First-principles data

| Compound | Symmetry | Functional | Cell volume per atom [Å^3/atom] | measured |
|---|---|---|---|---|
| orthorhombic YGa | Cmcm, no. 63 | revPBE+D3 | 23.1 | volume 23.79 Å³/atom (diffraction) |
| stibnite antimony sulfide | Pnma, no. 62 | DFT-LDA | 22.7 | volume 24.30 Å³/atom (diffraction) |
| tetragonal LaC2 | I4/mmm | vdW-DF-cx | 16.6 | volume 16.95 Å³/atom (diffraction) |
| hexagonal Ti2Ga | P63/mmc, no. 194 | HSE06 hybrid DFT | 16.2 | volume 16.15 Å³/atom (diffraction) |
| B20 PtAl | P213, no. 198 | optB88-vdW | 14.9 | - |
| hexagonal Cs2W3O9(TeO3) | P63, no. 173 | rev-vdW-DF2 | 16.2 | volume 16.03 Å³/atom (296 K, diffraction) |
| monoclinic NaV2O4 | C2/c, no. 15 | AM05 | 11.2 | volume 11.58 Å³/atom (293 K, diffraction) |
| hafnium indium carbide MAX phase | P63/mmc, no. 194 | revPBE+D3 | 17.2 | - |